First-principles data

crystal & space group & theory & formation energy per atom [eV atom⁻¹] & measured \\
\hline
monoclinic Ca1 Ge4 Sn3 Te8 & Cm & r2SCAN+rVV10 & -0.33 & - \\
CaFe2O4-type BaGd$_2$O$_4$ & - & r2SCAN meta-GGA & -3.48 & - \\
TlAgTiTe3 & Cmcm & r2SCAN meta-GGA & -0.47 & - \\
Cu2CdGeTeSe3 & Cm & r2SCAN+rVV10 & -0.34 & - \\
rhombohedral C6 Hf2 Mo2 Sc1 V1 & R$\bar{3}$m & r2SCAN meta-GGA & -0.61 & - \\
cubic Ge1 Ir1 V1 & F$\bar{4}$3m & r2SCAN meta-GGA & -0.56 & - \\
hexagonal Al3 Er1 N4 O3 Si1 Sr1 & P6$_3$mc & r2SCAN meta-GGA & -2.34 & - \\
olivine-type LiLuSiO$_4$ & - & r2SCANh & -3.27 & - \\
orthorhombic Al1 As1 Se3 & Cmc2$_1$ & optB88-vdW & -0.49 & - \\
hexagonal La1 Sb1 & P$\bar{6}$m2 & r2SCAN meta-GGA & -1.28 & La1 Sb1 (Fm-3m): formation enthalpy -261.1 kJ/mol (300 K, direct-reaction isoperibol calorimetry) \\
hexagonal B6 Nb4 P2 Sc1 & P$\bar{6}$m2 & r2SCAN meta-GGA & -0.93 & - \\
orthorhombic As1 Cd2 Ga1 S2 & Cmc2$_1$ & r2SCAN+rVV10 & -0.66 & - \\
cubic Hf3 N3 O1 & Pm$\bar{3}$m & r2SCAN meta-GGA & -1.69 & - \\
orthorhombic O2 V1 & Pmma & r2SCAN+U & -2.46 & V2O4 (P21/c): formation enthalpy -342 kcal/mol (298 K) \\
tetragonal Ga2 O7 Ti2 & I4/m & r2SCAN meta-GGA & -2.75 & - \\
KTmO2 & P63/mmc & HSE06 hybrid DFT & -2.89 & - \\